Within r²SCAN, rhombohedral Sn2Pb5Si (tin lead silicide) (space group No. 160) is found to have a cell volume per atom of 37.3 Å^3/atom.

tetragonal YScNb2O8 (yttrium scandium niobium oxide) (space group No. 82) was studied in GGA-PBEsol, where its cell volume per atom equals 11.4 Å^3/atom.

Within GGA-PBEsol, trigonal CsCdTlCl6 (cesium cadmium thallium chloride) (space group No. 149) is found to have a cell volume per atom of 33.9 Å^3/atom.

tetragonal Cs2Sr2PBi (space group No. 99) (+1.5% biaxial strain in the (100) plane) was studied in SevenNet-l3i5 (machine-learned potential), where its cell volume per atom equals 47.1 Å^3/atom.

Within GGA-PBEsol, SnHfGe2 (space group P3m1) is found to have a cell volume per atom of 28.1 Å^3/atom.

Within PET-OMAD-S (machine-learned potential), tetragonal Hf4PtPd intermetallic (space group No. 123) (-1.2% uniaxial strain along [001]) is found to have a cell volume per atom of 18.8 Å^3/atom.

Within GGA-PBEsol, SnHfO3 (space group R3m) (started as R3c) is found to have a cell volume per atom of 14.2 Å^3/atom.

orthorhombic BaHN (space group No. 62) was studied in r²SCAN, where its cell volume per atom equals 17.8 Å^3/atom.

Within r²SCAN, rhombohedral ordered InAs0.4P0.6 (space group No. 160) is found to have a cell volume per atom of 26.8 Å^3/atom.

rhombohedral ZrP (zirconium phosphide) (space group No. 160) was studied in GGA-PBEsol, where its cell volume per atom equals 18.1 Å^3/atom. When ZrP (Fm-3m) is measured, the volume is 18.30 Å³/atom (diffraction).

Hf3ZrTi2Au3Cu3 (space group Cmm2) was studied in r²SCAN, where its cell volume per atom equals 17.3 Å^3/atom.

Ge3O4 (space group P21/c) (-0.75% uniaxial strain along [001]) was studied in r²SCAN+rVV10, where its cell volume per atom equals 12.7 Å^3/atom.

Within r²SCAN, tetragonal Hf2MnRh intermetallic (space group No. 123) is found to have a cell volume per atom of 16.2 Å^3/atom.

Within HSE, trigonal Mg2HgZnS4 (magnesium mercury zinc sulfide) (space group No. 156) (at 4 GPa) is found to have a cell volume per atom of 21.5 Å^3/atom.

Within r²SCAN, SnNbGe2 (space group Pmc21) is found to have a cell volume per atom of 19.6 Å^3/atom.

Within r²SCAN, BaS (space group R3m) is found to have a cell volume per atom of 32.9 Å^3/atom. Experimentally, BaS (Fm-3m) has a volume of 32.58 Å³/atom (diffraction).

triclinic ordered Al0.75Ga0.25O (space group No. 1) (-1.2% uniaxial strain along [001]) was studied in SCAN+rVV10, where its cell volume per atom equals 14.6 Å^3/atom.

tetragonal HgZn4STe4 (space group No. 82) was studied in r²SCAN, where its cell volume per atom equals 27.6 Å^3/atom.

orthorhombic Li4CuPBrCl (space group No. 44) was studied in GGA-PBEsol, where its cell volume per atom equals 20.5 Å^3/atom.

orthorhombic SrCuO2 (at 5 GPa) was studied in GGA-PBEsol, where its cell volume per atom equals 13.3 Å^3/atom.

rhombohedral ZnSc4As4S (space group No. 160) was studied in GGA-PBEsol, where its cell volume per atom equals 25.9 Å^3/atom.

Within HSE06+D3(BJ), trigonal HfW3Se7Te (space group No. 156) is found to have a cell volume per atom of 20.4 Å^3/atom.

Within PET-OMAD-S (machine-learned potential), monoclinic Cd6SSe5 (space group No. 12) is found to have a cell volume per atom of 21.9 Å^3/atom.

Within PET-OMAD-S+D3(BJ) (machine-learned potential), tetragonal AgCuBi2Se4 (silver copper bismuth selenide) (space group No. 82) (at 4 GPa) is found to have a cell volume per atom of 25.9 Å^3/atom.

trigonal Hf6N2O (space group No. 162) (at 2.5 GPa) was studied in HISS, where its cell volume per atom equals 15.1 Å^3/atom.

Within GGA-PBEsol, rhombohedral CaZn3SeTe3 (space group No. 160) (at 2 GPa) is found to have a cell volume per atom of 28.4 Å^3/atom.

Within r²SCAN+D3(BJ), monoclinic Zr3TiP2Se4 (space group No. 6) is found to have a cell volume per atom of 21.5 Å^3/atom.

orthorhombic Ga2AlP3 (gallium aluminum phosphide) (space group No. 20) was studied in PET-OMat-S (machine-learned potential), where its cell volume per atom equals 20.9 Å^3/atom.

cubic Ru3IrGa4 intermetallic (space group No. 229) was studied in r²SCAN, where its cell volume per atom equals 13.6 Å^3/atom.

rhombohedral SnInSeS (space group No. 160) was studied in GGA-PBEsol, where its cell volume per atom equals 24.2 Å^3/atom.

Within GGA-PBEsol, cubic NbTa2 intermetallic (space group No. 227) is found to have a cell volume per atom of 18.4 Å^3/atom.

Within PBEsol+D3(BJ), InAuI2 (space group C2/m) is found to have a cell volume per atom of 34.3 Å^3/atom.